DFT results

formula	space group	case	theory	remark	result	experiment
strontium iodide	Pnma	under uniaxial strain of -1.5% in the [100] direction	DFT (PBE)	-	lattice constant a 12.38 Å; lattice constant b 5.072 Å; lattice constant c 8.538 Å; density 4.229 g/cm³; mean distance to the nearest neighbour 3.365 Å; shortest distance from Sr to its first shell of neighbours 3.339 Å	SrI2 (Pnma): a = 12.328, b = 4.92, c = 8.384 Å (diffraction, on the paper's own axes); unstrained SrI2 (Pbca): density = 4549 kg/m³ (298 K)
CuPt-ordered In$_{2}$PAs	R3m	-	DFT-LDA	without LO-TO splitting	highest zone-center phonon frequency 311 cm-1	-
Sr$_{2}$TiCrO$_{6}$	P4/mmm	-	DFT (PBEsol)	-	volume 11.4 Å³/atom	-
ScLuO$_{3}$	P3m1	-	DFT (PBEsol)	-	hole mass (harmonic mean over directions) 0.774 m_e; shear modulus (Hill average) 39.69 GPa; Young's modulus (Hill average) 110.5 GPa; elastic constant C11 288.2 GPa; elastic constant C12 170.8 GPa	-
Cd$_{3}$B$_{2}$Pb$_{3}$C$_{2}$	P$\bar{6}$m2	at the lattice parameters of Cd$_{3}$B$_{2}$Sn$_{3}$C$_{2}$	AM05	-	computed band gap 0.00 eV	-
MoSeO$_{4}$	P2/m	-	PW91	-	computed band gap 0.00 eV	-
Pb2ZrSnO6	Amm2	-	DFT (PBE)	doubtful: it includes the strain energy of another functional's geometry	formation energy -1.88 eV/atom	-
PdBrCl	Cc	+2% uniaxial deformation along [100], cell otherwise fixed	rev-vdW-DF2	-	mean electron effective mass 0.67 m_e	-
In$_{3}$GaSe$_{4}$	P3m1	-	HSE06@PBE	-	computed band gap 0.95 eV	-
Hf$_{2}$GeO$_{6}$	P$\bar{3}$m1	-	DFT (PBE)	-	mean electron effective mass 0.89 m_e	-
NiSnNb2O8	C2/m	-	DFT (PBE)	-	volume 14.0 Å³/atom	-
Mg4Zn3O7	R3m	-	DFT (PBEsol)	-	volume 9.5 Å³/atom	-
HfZr$_{2}$Se$_{6}$	C2/m	under uniaxial strain of +0.8% in the [100] direction	PBE+D3(BJ)	-	energy relative to the unstrained cell 0.494 meV/atom; uniaxial stress, positive in tension 0.848 GPa	-
monoclinic gallium(III) oxide	-	-	PBE+D3(BJ)	-	volume 10.9 Å³/atom	volume = 10.44 Å³/atom (273 K, diffraction)
HfZrSnS$_{6}$	-	nanosheet, biaxially strained in plane by -1.2%	DFT (PBE)	-	ionization energy 6.53 eV	-
t-zirconium dioxide	-	-1% isotropic strain within the (110) plane	DFT (PBEsol)	-	static dielectric constant 42.2	unstrained ZrO2 (tetragonal, P42/nmc): static permittivity = 26 (ceramic, 298 K, at 100 kHz)
Nb$_{3}$W$_{3}$C$_{5}$	Cm	+1.6% isotropic strain within the (001) plane	SevenNet-l3i5 (machine-learned potential)	-	energy relative to the unstrained cell 4.650 meV/atom; mean in-plane stress, positive in tension 3.949 GPa	-
AuCu I	-	+1% isotropic strain within the (001) plane	PET-OMat-S (machine-learned potential)	-	energy relative to the unstrained cell 0.332 meV/atom; mean in-plane stress, positive in tension 0.333 GPa	-
InGa$_{3}$O$_{6}$	Cm	-	DFT (PBEsol)	-	bulk modulus 74 GPa	-
In2Al2As3P	Amm2	-	DFT (PBE)	-	energy relative to the Fmm2 order 3.112 meV/atom	-
Ge$_{5}$STe$_{4}$	I4/mmm	at 4 GPa	DFT (PBE)	-	volume 24.2 Å³/atom	-
InAlN$_{2}$	P4/mmm	-	DFT (PBEsol)	without LO-TO splitting	highest zone-center phonon frequency 629 cm-1	-
SrAl$_{2}$PbO$_{6}$	Imm2	-	DFT (PBE)	-	computed smallest direct gap 0.285 eV	-
In$_{5}$BP$_{6}$	Cm	-	DFT-LDA	-	hole mass (harmonic mean over directions) 0.171 m_e	-